Calculated properties

- CdNbBr4 (C2/m): vdW-DF-cx mean atomic volume 27 Å3/atom
- W2N (ditungsten nitride) (Pmmn): mBEEF mean atomic volume 12 Å3/atom
- SnGeO4 (P-421m): PBEsol mean atomic volume 11 Å3/atom
- CdZnBe2Te4 (Pc): PBEsol mean atomic volume 26 Å3/atom
- SO2 (P212121), at 2 GPa: SCAN+rVV10 mean atomic volume 14 Å3/atom [expt.: SO2 (Aea2) at ambient pressure: volume = 18.45 Å³/atom (143 K, diffraction)]
- GaAsS3Se (P1): PET-OMAD-S (machine-learned potential) mean atomic volume 24 Å3/atom
- BaB2GeO6 (R-3): PBEsol mean atomic volume 12 Å3/atom
- TlKO2 (P63/mmc): PBEsol mean atomic volume 16 Å3/atom
- BeMgCsI5 (P1): r2SCAN mean atomic volume 43 Å3/atom
- Sb2O3 (antimony(III) oxide) (P31c): r2SCAN mean atomic volume 16 Å3/atom [expt.: Sb2O3 (Fd-3m): volume = 17.17 Å³/atom (diffraction)]
- CaMgIn (P4/nmm), at 2 GPa: HSE06 mean atomic volume 27 Å3/atom
- NbSi3C4 (R3m): PBEsol mean atomic volume 11 Å3/atom
- AlIn3N2As2 (C2): HSE06 mean atomic volume 19 Å3/atom
- B2NP (P3m1), under 16 GPa: LDA mean atomic volume 8 Å3/atom
- NbTaSi3C5 (P3m1), under 3 GPa: PBEsol mean atomic volume 12 Å3/atom
- CoAl3 (Cmcm): EAM (force field) mean atomic volume 15 Å3/atom
- MgBi2O6 (P42/mnm), -1% biaxial strain in the (001) plane: HSE06 mean atomic volume 12 Å3/atom
- AlGaBAs3 (P3m1), under 2.5 GPa: r2SCAN mean atomic volume 19 Å3/atom
- Al2Ti5 (C2/m), under 12 GPa: EAM (force field) (remark: doubtful: it relaxed to a cell whose proportions differ from the given one's by over 8%) mean atomic volume 16 Å3/atom
- NiCo2Ge2 (R3m): AM05 mean atomic volume 12 Å3/atom
- W2SO5 (P4mm), +1% biaxial strain parallel to (110): PBEsol (remark: doubtful: it relaxed to a cell whose proportions differ from the given one's by over 8%) mean atomic volume 18 Å3/atom
- Cu3Au3Ti2ZrHf3 (Cmm2): HSE06 mean atomic volume 17 Å3/atom
- NiAuY (Imma): r2SCAN+rVV10 mean atomic volume 18 Å3/atom
- Cr3VB2 (Fmm2), uniaxially strained by +1.6% along [001]: PET-OMat-S (machine-learned potential) mean atomic volume 10 Å3/atom